When RuB2 (space group Pmmn) is calculated with DFT-PBEsol (remark: without LO-TO splitting), the ω_max(Γ) is 836 cm⁻¹.
When rhombohedral ordered Mg0.2Cd0.2Zn0.6O (space group R3m) is calculated with MACE-MPA-0+D3(BJ) (machine-learned potential) (remark: without LO-TO splitting), the ω_max(Γ) is 566 cm⁻¹.
We ran EAM (force field) on WTa2 (space group Fmmm) (remark: without LO-TO splitting) and found that its ω_max(Γ) is 179 cm⁻¹.
When tetragonal CsLaHf2O6 (space group P4/mmm) is calculated with MACE-MPA-0 (machine-learned potential) (remark: without LO-TO splitting), the ω_max(Γ) is 740 cm⁻¹.
When orthorhombic ordered Ta5Ge1.5Si1.5 (space group Fmm2) is calculated with PET-OMat-S (machine-learned potential) (remark: without LO-TO splitting), the ω_max(Γ) is 413 cm⁻¹.
When hexagonal AgCuN (space group P63/mmc) is calculated with PET-OMat-S (machine-learned potential) (remark: without LO-TO splitting), the ω_max(Γ) is 476 cm⁻¹.
When hexagonal hafnium nitride (space group P63/mmc) (under biaxial strain of -1% in the (0001) plane) is calculated with PET-MAD-S 1.6 (machine-learned potential) (remark: without LO-TO splitting), the ω_max(Γ) is 637 cm⁻¹.
We ran rigid-ion Morse (force field) on Sn2GeSiO8 (space group Cmm2) (remark: without LO-TO splitting) and found that its ω_max(Γ) is 943 cm⁻¹.
We ran DFT-PBEsol on C15 HfZn2 (space group Fd-3m) (remark: without LO-TO splitting) and found that its ω_max(Γ) is 287 cm⁻¹.
When A15 V3Pb (space group Pm-3n) is calculated with DFT-PBEsol (remark: without LO-TO splitting), the ω_max(Γ) is 241 cm⁻¹.
When AgAlSSe (space group R3m) (-1.5% biaxial strain in the (0001) plane) is calculated with r²SCAN+D3(BJ) (remark: without LO-TO splitting), the ω_max(Γ) is 564 cm⁻¹.
When trigonal MgCd2PAs (space group P3m1) (+1.2% uniaxial strain parallel to [11-20]) is calculated with DFT-PBEsol (remark: without LO-TO splitting), the ω_max(Γ) is 218 cm⁻¹.
We ran DFT-PBEsol on MgZn3Se4 (space group Cm) (remark: without LO-TO splitting) and found that its ω_max(Γ) is 310 cm⁻¹.
When 1T-tin diselenide (space group P-3m1) is calculated with DFT (LDA) (remark: without LO-TO splitting), the ω_max(Γ) is 243 cm⁻¹.
We ran MACE-MPA-0 (machine-learned potential) on monoclinic In5AlPSb5 (space group Cm) (remark: without LO-TO splitting) and found that its ω_max(Γ) is 288 cm⁻¹.
We ran r²SCAN+D4 on tetragonal ordered Li3OCl0.5Br0.5 (space group P4/mmm) (+3.6% uniaxial strain parallel to [001]) (remark: doubtful; without LO-TO splitting) and found that its ω_max(Γ) is 739 cm⁻¹.
When trigonal GaAl2AsSb2 (space group P3m1) (-2.25% (0001) biaxial strain, out-of-plane dimension fixed) is calculated with SevenNet-0 (machine-learned potential) (remark: without LO-TO splitting), the ω_max(Γ) is 333 cm⁻¹.
In the lab, BaTiO3 (P4mm) shows a highest zone-centre phonon of 519 cm⁻¹ (polycrystal, Raman). When tetragonal barium titanate is calculated with DFT-PBEsol (remark: without LO-TO splitting), the ω_max(Γ) is 519 cm⁻¹.
We ran PET-OMAD-S (machine-learned potential) on trigonal ordered In0.5Ga0.5Sb (space group P3m1) (remark: without LO-TO splitting) and found that its ω_max(Γ) is 197 cm⁻¹.
Experimentally, InAs (P63mc) has a highest zone-centre phonon of 217.2 cm⁻¹ (nanostructure, 78 K, Raman scattering). When wurtzite indium arsenide (space group P63mc) (-1% uniaxial strain parallel to [1-100]) is calculated with GFN1-xTB (tight binding) (remark: without LO-TO splitting), the ω_max(Γ) is 233 cm⁻¹.
When Cu7Co (space group Pmmm) is calculated with EAM (force field) (remark: without LO-TO splitting), the ω_max(Γ) is 285 cm⁻¹.
When rhombohedral ordered GaTe0.5Se0.5 (space group R3m) (under biaxial strain of -1.5% in the (0001) plane) is calculated with PBEsol+D3 (remark: without LO-TO splitting), the ω_max(Γ) is 310 cm⁻¹.
When tetragonal Tl5GaBi6 (space group I4/mmm) is calculated with PET-OMAD-S (machine-learned potential) (remark: without LO-TO splitting), the ω_max(Γ) is 86 cm⁻¹.
We ran SevenNet-l3i5 (machine-learned potential) on tetragonal ordered Ba0.5Ca0.5SnO3 (space group P4/mmm) (remark: without LO-TO splitting) and found that its ω_max(Γ) is 752 cm⁻¹.
As measured, Si0.5Ge0.5 (diamond-type random alloy, Fd-3m) has a highest zone-centre phonon of 490 cm⁻¹ (film, 300 K, Raman scattering). We ran DFT-PBE on zinc-blende Si0.5Ge0.5 (remark: without LO-TO splitting) and found that its ω_max(Γ) is 401 cm⁻¹.
Measurements on S (Fddd) find a highest zone-centre phonon of 477 cm⁻¹ (the highest of the modes with A_g symmetry, below 20 K, by vibrational spectroscopy). We ran DFT-PBE on trigonal sulfur (space group P3121) (remark: without LO-TO splitting) and found that its ω_max(Γ) is 486 cm⁻¹.
We ran DFT-r2SCAN on rock-salt lanthanum monoselenide (space group Fm-3m) (remark: without LO-TO splitting) and found that its ω_max(Γ) is 181 cm⁻¹.
We ran PET-MAD-S 1.6 (machine-learned potential) on B8P3As2Sb3 (space group P3m1) (remark: without LO-TO splitting) and found that its ω_max(Γ) is 776 cm⁻¹.
Measurements on GeO2 (rutile, P42/mnm) find a highest zone-centre phonon of 870 cm⁻¹ (B2g Raman). We ran DFT (LDA) on cristobalite-type germanium dioxide (space group P41212) (remark: without LO-TO splitting) and found that its ω_max(Γ) is 920 cm⁻¹.
When monoclinic sodium hydroxide (under biaxial strain of +2% in the (001) plane) is calculated with DFT-PBEsol (remark: without LO-TO splitting), the ω_max(Γ) is 3671 cm⁻¹.
We ran DFT-PBE on alpha′-Ag3In (under biaxial strain of +1.6% in the (111) plane) (remark: without LO-TO splitting) and found that its ω_max(Γ) is 139 cm⁻¹.
We ran PET-OMAD-S (machine-learned potential) on orthorhombic Ti2CdPb (space group Pmmm) (under biaxial strain of -1.5% in the (001) plane) (remark: without LO-TO splitting) and found that its ω_max(Γ) is 224 cm⁻¹.